Computed values

We ran vdW-DF-cx on tetragonal NbZrCN (space group P4/mmm) (-1.5% uniaxial strain along [001]) and found that its volume is 11.5 Å³ per atom.
We ran PW91 on tetragonal Mn2ReCSn (space group P4/mmm) (+0.5% biaxial strain in the (001) plane) and found that its calculated band gap is 0.00 eV.
When monoclinic LiSbSe2 (space group Cm) (+3% biaxial strain in the (001) plane, other dimensions held) is calculated with B3LYP (remark: doubtful: the step to a band edge, which was taken from another method's bands, may not hold here), the calculated smallest direct gap is 0.889 eV.
We ran PET-MAD-S 1.6 (machine-learned potential) on tetragonal HfSiSe (space group P4/nmm) (on the lattice of HfSiS) (remark: without LO-TO splitting) and found that its highest zone-center phonon is 364 cm⁻¹.
We ran PBEsol on Sr2FeTaO6 (space group P4/mmm) (+1.5% uniaxial strain along [100]) and found that its density of states within about 0.2 eV of the Fermi level is 0.280 states/eV per atom, its spin polarisation near the Fermi level is -44.03 %, its largest spin moment on one atom is 3.116 μB, its energy relative to the unstrained cell is 2.563 meV/atom and its uniaxial stress, positive in tension is 4.402 GPa.
We ran PBE on orthorhombic CdGeAs2 (space group Pmn21) and found that its volume is 26.7 Å³ per atom.
We ran MACE-MPA-0 (machine-learned potential) on tetragonal ordered Ba0.5Sr0.5ZrO3 (space group P4/mmm) and found that its volume is 15.1 Å³ per atom.
Measurements on NbSi2 (P6422) find a bulk modulus of 191.5 GPa (single crystal, resonant ultrasound spectroscopy). We ran PBE on C40 NbSi2 and found that its bulk modulus is 175 GPa.
We ran r²SCAN+rVV10 on monoclinic Cr3Zr4N7 (space group C2/m) (remark: doubtful: it includes the strain energy of another functional's geometry) and found that its formation energy is -1.50 eV per atom.
When Sn7ZnO8 (space group Cm) (-1% uniaxial strain along [100]) is calculated with LDA, the hole mass (harmonic mean over directions) is 2.336 m_e.
When monoclinic SnZnO2 (space group Pm) (at 4 GPa) is calculated with r2SCAN, the volume is 14.0 Å³ per atom.
When rhombohedral BiLiO3 (space group R-3) is calculated with PBEsol, the static dielectric constant is 14.2.
We ran PBEsol on NiAs-type CrTe (spins ferromagnetic) and found that its formation energy is 0.06 eV per atom.
We ran PBEsol on rhombohedral ScLaO3 (space group R-3c) (at 6 GPa) and found that its hole mass (harmonic mean over directions) is 0.809 m_e.
We ran PBE on Pd6Ge2Si (space group P-62m) (+2.4% biaxial strain in the (0001) plane) and found that its density of states within about 0.2 eV of the Fermi level is 0.259 states/eV per atom and its mean in-plane stress, positive in tension is 2.314 GPa.
We ran PBE on rhombohedral ordered LiTa0.5Nb0.5O3 (space group R3) (+0.75% shear strain between [11-20] and [0001]) and found that its hole mass (harmonic mean over directions) is 1.951 m_e, its energy relative to the unstrained cell is 0.118 meV/atom and its shear stress is 0.482 GPa.